DFT results

Cs2CoSeSF (space group Cm, No. 8), uniaxial strain ε = -1% along [11-20]; HSE; first-shell Co bond distance (max.): 2.460 Å; avg. transverse strain εT: 0.229 %
CS2 (carbon disulphide) (space group Cmce, No. 64), -2.4% (001) biaxial strain, out-of-plane dimension fixed; HSE06+D3; onset of the high-absorption region (α ≥ 10/μm): 4.277 eV; reflectivity at 589 nm: 12.01 %; RI at 589 nm: 2.061; extinction coefficient k at 589 nm: 0.000; RI at 193 nm: 0.147; extinction coefficient k at 193 nm: 0.671
CsHfCl3 (space group P63/mmc); GGA-PBEsol (remark: doubtful); DOS near EF (about ±0.2 eV): 0.527 states/eV per atom
InS (indium(II) sulfide) (space group Pnnm, No. 58), shear strain of +1.5% between the [010] and [001] directions; BLYP; orientationally averaged effective hole mass (harmonic average): 0.566 m₀
MgTiF6 (magnesium fluorotitanate) (space group R-3, No. 148); HSE; atomic volume: 14.2 Å3/atom
VMo3B4 (space group Cmc2_1, No. 36), Cmc21 ordering, 40% unlike pairs; r²SCAN; volumetric mass density: 7.916 g/cc; average nearest-neighbour interatomic distance: 2.046 Å; unit-cell parameter a: 6.114 Å; unit-cell edge length b: 8.955 Å; lattice parameter c: 5.855 Å
LuRu2GeSi (space group I4mm, No. 107); PBEsol+SOC; DOS near EF (about ±0.2 eV): 0.538 states/eV per atom
ordered Sr0.75Ca0.25O (space group Cmmm, No. 65); r²SCAN (remark: doubtful); electron band mass: 0.54 m₀
Cu3AgZn (space group C2/c, No. 15); HSE; DOS near EF (about ±0.2 eV): 0.227 states/eV per atom
Cs3Ag2I (space group P4/mmm, No. 123), uniaxial strain ε = -3% along [100]; r2SCAN+rVV10; calculated lowest direct bandgap: 1.207 eV
Ga4As3P (space group P-43m); MVS; calculated lowest direct bandgap: 2.035 eV [expt.: Ga4As3P (alloy, F-43m): band gap = 1.72 eV (film, photoluminescence)]
SrEu4Ag5 (space group P4/mmm); PET-OMat-S (machine-learned potential) (remark: without LO-TO splitting); maximum zone-center phonon frequency (no LO-TO splitting): 102 cm^-1
B1 tantalum monocarbide; rev-vdW-DF2; DOS near EF (about ±0.2 eV): 0.303 states/eV per atom; average Fermi velocity: 9.886 10⁵ m/s
Mg2Al6N (space group Fm-3m); r²SCAN; atomic volume: 15.7 Å3/atom
Tl2SbBi (space group R3m); r²SCAN; volumetric mass density: 7.803 g/cc; average nearest-neighbour interatomic distance: 2.923 Å
Mn4Pd3Ni (space group I4/mmm, No. 139); HSE; DOS near EF (about ±0.2 eV): 0.235 states/eV per atom; spin polarization P close to the Fermi level: -4.70 %; highest spin magnetic moment among all atomic sites: 4.252 μ_B
Ag5Al4 (space group P6_3/mcm, No. 193); EAM (force field) (remark: without LO-TO splitting); maximum zone-center phonon frequency (no LO-TO splitting): 263 cm^-1
Cu3In2Sn3 (space group R-3m), on the lattice of Ag3In2Sn3; r²SCAN; average Cu-site bond length (12 nearest neighbors): 3.232 Å
KB2SbO6 (space group R-3, No. 148); HSE; elastic constant C33: 57.03 GPa; elastic constant C44: 19.54 GPa; isotropic Poisson ratio (VRH): 0.245; polycrystalline longitudinal elastic wave velocity vl: 5.601 km/s; aggregate shear-wave velocity VS: 3.256 km/s; Debye temperature ΘD from the average sound velocity: 460.8 K
SrCuF4 (space group I4/mcm, No. 140); r2SCANh; highest spin magnetic moment among all atomic sites: 0.789 μ_B
Cs2TaBr6 (space group P-3m1, No. 164); r²SCAN; E_f: -1.64 eV/atom
Ta2TiWCo8 (space group P-4m2, No. 115), at 2 GPa; MACE-MPA-0 (machine-learned potential); atomic volume: 12.4 Å3/atom
ordered Hf0.2Ti0.8N (space group I4/mmm, No. 139); TM (remark: doubtful: it includes the strain energy of another functional's geometry); E_f: -1.83 eV/atom
V6CSb (space group R-3, No. 148); GGA-PBEsol; atomic volume: 13.0 Å3/atom